r²SCAN+rVV10 on rescaled PBEsol geometries gives Al(301) surface (No. 225) (vicinal to (100), no surface reconstruction) (remark: not checked against measurements) a work function φ of 4.3 eV. In experiments on Al (Fm-3m), the work function is 4.2 eV (average value).
PBEsol gives Cu(111) a work function φ of 4.9 eV.
PBEsol predicts that Zr-substituted Ru(0001) with 25% Zr in the first atomic layer (remark: the added element's arrangement is assumed) has a work function φ of 4.4 eV.
RPBE//rev-vdW-DF2 gives HfSi(101) surface (No. 62) (outer planes as cut: Hf/HfSi/Si/Si at depths of 0.0/1.1/1.5/2.3 Å, axes: 6.9 × 3.8 × 5.2 Å) (remark: not checked against measurements) a work function φ of 3.1 eV.
rev-vdW-DF2 predicts that bare TiN(100) has a work function φ of 3.2 eV.
RPBE on rescaled PBEsol geometries gives Mo(855) surface (No. 229) (vicinal to (211), no surface reconstruction) (remark: not checked against measurements) a work function φ of 3.8 eV. In experiments on Mo (Im-3m), the work function is 4.55 eV (zero-temperature intercept of linear fit in T).
r²SCAN+rVV10//rev-vdW-DF2 gives VSi₂(112̄2) surface (No. 180) (outer planes as cut: VSi2/VSi2/VSi/Si at depths of 0.0/0.3/1.5/1.6 Å) (remark: not checked against measurements) a work function φ of 4.5 eV. When VSi2 (P6422) is measured, the work function is 4.63 eV (photoemission in ultrahigh vacuum).
r²SCAN+rVV10//rev-vdW-DF2 gives the (110) surface of CoSi2 (Fm-3m) (remark: not checked against measurements) a work function φ of 5.1 eV. When CoSi2 (Fm-3m) is measured, the work function is 4.4 eV (approximate mid-value of reported values).
RPBE//rev-vdW-DF2 predicts that the (100) surface of IrSi (Pnma) (outer planes as cut: Ir2/Si/Si/Ir2 at depths of 0.0/1.0/1.8/2.8 Å, axes: 5.6 × 3.3 × 6.3 Å) (remark: not checked against measurements) has a work function φ of 4.8 eV. Measurements on IrSi (Pnma) find a work function of 5.08 eV (photoemission in UHV).
RPBE//rev-vdW-DF2 gives Rh₂Si(100) surface (No. 62) (outer planes as cut: Rh/Rh/Rh/Rh at depths of 0.0/0.7/1.0/1.7 Å, axes: 5.5 × 3.9 × 7.4 Å) (remark: not checked against measurements) a work function φ of 4.2 eV.
LDA on rescaled PBEsol geometries predicts that NiSi₂(132) surface (fluorite-type, no reconstruction, stepped surface with (111) terraces ending in a full Si-Ni-Si layer, edge termination ranked third in stability by PBEsol at the midpoint of the chemical potential range, minimum coordination number 4 (on Ni), Si-deficient by 1 atom per period with respect to the crystal and its terraces) (remark: not checked against measurements) has a work function φ of 4.8 eV.
RPBE//rev-vdW-DF2 gives TiSi(011) surface (No. 62) (outer planes as cut: Si2/Ti2/Ti2/Si2 at depths of 0.0/0.8/1.5/2.3 Å, axes: 6.5 × 3.6 × 5.0 Å) (remark: not checked against measurements) a work function φ of 4.4 eV.